First-principles data

| crystal | symmetry | case | functional | remark | highest zone-center phonon frequency [cm-1] | measured |
|---|---|---|---|---|---|---|
| OsIn$_{3}$ | P4$_{2}$/mnm | - | BEEF-vdW | without LO-TO splitting | 215 | - |
| Pu2Pt2Ge | P4/mbm | - | PET-OMat-S (machine-learned potential) | not the ground state; without LO-TO splitting | 151 | - |
| trigonal Te | P3$_{1}$21 | - | PBEsol | without LO-TO splitting | 126 | highest zone-centre phonon = 141 cm⁻¹ (Raman at room temperature) |
| RhTeBr | P3m1 | - | vdW-DF | without LO-TO splitting | 222 | - |
| NiAs-type TiSb | - | - | LDA | without LO-TO splitting | 251 | - |
| SiHBr$_{3}$ | P6$_{3}$ | at 8 GPa | vdW-DF-cx | without LO-TO splitting | 2246 | - |
| WMn$_{2}$Zn | P4/mmm | - | HSE06 | doubtful; without LO-TO splitting | 239 | - |
| PrAuAl$_{3}$ | I4mm | - | PET-OMat-S (machine-learned potential) | without LO-TO splitting | 341 | - |
| RbLiTiF$_{6}$ | P312 | - | PBEsol | without LO-TO splitting | 605 | - |
| LaCu$_{3}$Al$_{2}$ | P6/mmm | - | PET-MAD-S 1.6 (machine-learned potential) | without LO-TO splitting | 317 | - |
| Sr$_{2}$CaMgCu$_{4}$Sb$_{4}$ | C2/m | - | PET-OMat-S (machine-learned potential) | without LO-TO splitting | 210 | - |
| GeSeTe | - | 2D sheet | SevenNet-0 (machine-learned potential) | without LO-TO splitting | 216 | - |
| PdAg6 | R-3m | - | PET-OMat-S (machine-learned potential) | without LO-TO splitting | 152 | - |
| AgCuS | Cmcm | -2% biaxial strain in the (001) plane | SevenNet-0 (machine-learned potential) | without LO-TO splitting | 293 | - |
| rock-salt ScN | Fm-3m | -0.5% biaxial strain in the (001) plane | MACE-MPA-0 (machine-learned potential) | without LO-TO splitting | 301 | ScN (Fm-3m): highest zone-centre phonon = 340.7 cm⁻¹ (film, spectroscopic ellipsometry) |
| Tl3AsS3 | R3m | +1.6% biaxial strain in the (0001) plane, other dimensions held | PBEsol | without LO-TO splitting | 342 | unstrained Tl3AsS3 (R3m): highest zone-centre phonon = 357 cm⁻¹ (powder, 77 K, infrared absorption) |